First-principles data

Q: What does optB88-vdW give for MoNbTi2O8 (space group C2/m) (at a pressure of 8 GPa)?
A: The density of states within about 0.4 eV of the Fermi level is 0.420 states/eV per atom, the spin polarisation near the Fermi level is 21.13 % and the largest spin moment on one atom is 1.147 μB.

Task: estimate the PET-OMat-S (machine-learned potential) result for TaMoN2 (space group P4/mmm).
Answer: volume 10.5 Å³/atom

Task: estimate the CHGNet 0.3.0 (machine-learned potential) result for SiWO5 (space group Pmma).
Answer: volume 11.4 Å³/atom

Q: What does GFN1-xTB (tight binding) give for rock-salt GaN (space group Fm-3m)?
A: The elastic Debye temperature is 490.1 K.
Measurements on GaN (wurtzite, P63mc) find a Debye temperature of 600 K.

Q: What does SCAN give for B2 MgAu?
A: The volume is 17.1 Å³/atom.
Measurements on it find a volume of 17.31 Å³/atom (diffraction).

Q: What does SevenNet-l3i5 (machine-learned potential) give for cubic potassium hexabromoplatinate?
A: The volume is 32.5 Å³/atom.
As measured, K2PtBr6 (Fm-3m) has a volume of 30.80 Å³/atom (diffraction).

Task: estimate the PET-OMat-S (machine-learned potential) result for TiRu (space group P4/nmm) (on the lattice of TiCu).
Answer: lowest optical phonon at the zone centre (negative if imaginary) 99.69 cm⁻¹

Task: estimate the r²SCAN+D3(BJ) result for ZnGa2S4 (space group R3m).
Answer: formation energy -0.80 eV/atom

Task: estimate the r²SCAN result for anti-CdI2-type tantalum hemicarbide (+2.4% equibiaxial strain in (0001)).
Answer: calculated band gap 0.00 eV
As measured, unstrained Ta2C (P-3m1) has a band gap of 0 eV (a metal, no gap).

Task: estimate the PBE result for ScGe2SbS5 (space group P3m1) (remark: doubtful: it includes the strain energy of another functional's geometry).
Answer: formation energy -0.67 eV/atom

Task: estimate the rSCAN result for Pb2BiTaO6 (space group Amm2) (+2.25% shear strain between [001] and [100]).
Answer: mean electron effective mass 0.56 m_e

Q: What does PBEsol give for IrAgGa6 (space group P-6m2) (at 2 GPa)?
A: The volume is 16.8 Å³/atom.